Compound & Space group & Case & Theory & Remark & Result & experiment \\
\hline
Ti4SiAl3 & #65 & - & PBEsol & - & near-Fermi-level density of states (DOS, window half-width ≈ 0.2 eV) 0.749 states/eV per atom & - \\
Na3SbAs2I2 & Fmm2 & - & PET-OMAD-S (machine-learned potential) & doubtful: it relaxed to a cell whose proportions differ from the given one's by over 8%; without LO-TO splitting & highest phonon wavenumber at q = 0 (without LO–TO splitting) 259 cm^-1 & - \\
Ta2NbSi6 & #21 & in the unit cell of NbV2Si6 & rev-vdW-DF2 & - & near-Fermi-level density of states (DOS, window half-width ≈ 0.2 eV) 0.355 states/eV per atom & - \\
WTi & #65 & under uniaxial strain of +3.6% in the [001] direction & PBE & without LO-TO splitting & highest phonon wavenumber at q = 0 (without LO–TO splitting) 220 cm^-1 & - \\
silver cobalt oxide & #166 & - & LDA & - & V/N 10.1 Å^3/atom & - \\
VMgO3 & #63 & - & MACE-MPA-0 (machine-learned potential) & - & compression modulus 102 GPa & - \\
Ni2CoMn & #47 & under uniaxial strain of -3% in the [100] direction & PBEsol & - & unit-cell parameter a 2.388 angstrom; unit-cell edge length b 3.562 angstrom; unit cell dimension c 4.927 angstrom; crystallographic density Dx 9.162 g/cm3; mean nearest-neighbour (NN) spacing 2.388 angstrom; shortest center-to-vertex distance in the Co coordination polyhedron 2.388 angstrom & - \\
CrNaP2S7 & #5 & - & PET-OMat-S (machine-learned potential) & - & V/N 25.5 Å^3/atom & - \\
lead selenite & - & 2D sheet, in-plane εxx = εyy = +1.5% & LDA & - & mh* (harmonic average over directions) 2.295 m_0 & - \\
MoNbSe2Te2 & - & 2D sheet, in-plane εxx = εyy = -3% & WC & - & near-Fermi-level density of states (DOS, window half-width ≈ 0.2 eV) 0.384 states/eV per atom & - \\
RuCoIrTiSi8 & Pmm2 & - & PBE & - & near-Fermi-level density of states (DOS, window half-width ≈ 0.4 eV) 0.275 states/eV per atom & - \\
CoRhRuNb & #47 & - & PET-OMat-S (machine-learned potential) & - & V/N 14.0 Å^3/atom & - \\
GeSi2O6 & #21 & (001)-plane biaxial strain: -1.6% & r2SCAN & - & calculated E_gap 5.40 eV & - \\
Zr2Sr2Se3Te3 & #38 & - & vdW-DF-cx & doubtful: it includes the strain energy of another functional's geometry & formation energy -1.29 eV/atom & - \\
WZrTi2Si8 & Amm2 & - & PET-MAD-S 1.6 (machine-learned potential) & - & V/N 14.6 Å^3/atom & - \\
gadolinium orthogallate & #161 & - & LDA & - & highest spin magnetic moment among all atomic sites 6.893 μ_B & - \\
zinc-blende GaAs & F-43m & -0.8% biaxial strain in the (001) plane & PBE & - & V/N 23.5 Å^3/atom & unstrained GaAs (F-43m): volume = 22.59 Å³/atom (diffraction) \\
Lu2Ru3Si5 & Ibam & - & PBE & - & V/N 16.0 Å^3/atom & Lu2Ru3Si5 (P4/mnc): volume = 15.69 Å³/atom (diffraction) \\
CoIr2Ru & #12 & (001)-plane biaxial strain: +1.6% & WC & - & net spin moment 0.35 μB per atom & - \\
TaNbC & P3m1 & +3% biaxial strain in the (10-10) plane & LDA & doubtful: the k-mesh, or the interpolation on it, may be too coarse & near-Fermi-level density of states (DOS, window half-width ≈ 0.2 eV) 0.322 states/eV per atom & - \\
AuIn & P4/mmm & +3% uniaxial strain along [001], other dimensions held & PBE & - & near-Fermi-level density of states (DOS, window half-width ≈ 0.2 eV) 0.337 states/eV per atom; E(ε) − E(0) 6.550 meV/atom; σ_uniaxial (tensile > 0) 3.029 GPa & - \\
Re2W2SSe7 & #6 & under uniaxial strain of +3.6% in the [100] direction, other dimensions fixed & rVV10 & - & near-Fermi-level density of states (DOS, window half-width ≈ 0.4 eV) 0.402 states/eV per atom; E(ε) − E(0) 10.66 meV/atom; σ_uniaxial (tensile > 0) 4.386 GPa & - \\
Pd2CuSn & P-6m2 & - & PET-OMat-S (machine-learned potential) & - & wavenumber of the lowest-lying optical phonon at the Brillouin zone centre (negative if imaginary) 128.1 cm^-1 & - \\
AgZr3 & #221 & (001)-plane biaxial strain: -0.5% & revPBE & - & near-Fermi-level density of states (DOS, window half-width ≈ 0.2 eV) 1.400 states/eV per atom; ⟨vF⟩ 2.622 10⁵ m/s; E(ε) − E(0) 0.474 meV/atom; average in-plane stress (tensile positive) -0.522 GPa & - \\
Y3Sc2In3N8 & Cm & +1% biaxial strain in the (010) plane & PBEsol & - & V/N 13.1 Å^3/atom & - \\
Ga4TeSe2S & #160 & - & PET-MAD-S 1.6+D3(BJ) (machine-learned potential) & without LO-TO splitting & highest phonon wavenumber at q = 0 (without LO–TO splitting) 320 cm^-1 & - \\
SnTiBa2O6 & #123 & at 2.5 GPa & PBEsol & - & unit-cell parameter a 4.041 angstrom; unit cell dimension c 8.042 angstrom; crystallographic density Dx 6.792 g/cm3; mean nearest-neighbour (NN) spacing 2.151 angstrom; shortest center-to-vertex distance in the Ti coordination polyhedron 1.931 angstrom; maximum first-shell bond length around titanium 2.021 angstrom & - \\
Cd3Ni3Te4 & #6 & (010)-plane biaxial strain: -0.8% & PET-OMat-S (machine-learned potential) & - & E(ε) − E(0) 0.591 meV/atom; average in-plane stress (tensile positive) -0.498 GPa & - \\
Li2F & #164 & - & PBE & - & near-Fermi-level density of states (DOS, window half-width ≈ 0.2 eV) 0.136 states/eV per atom & - \\
TiPt3SSe7 & Pm & at 4 GPa & r²SCAN+D3(BJ) & - & V/N 19.5 Å^3/atom & - \\
ordered CdS0.5Se0.5 & #123 & at 8 GPa & r2SCAN & - & near-Fermi-level density of states (DOS, window half-width ≈ 0.2 eV) 0.024 states/eV per atom & - \\
Ca2OF2 & #65 & at 4.5 GPa & PBE+D3 & - & V/N 13.8 Å^3/atom & - \\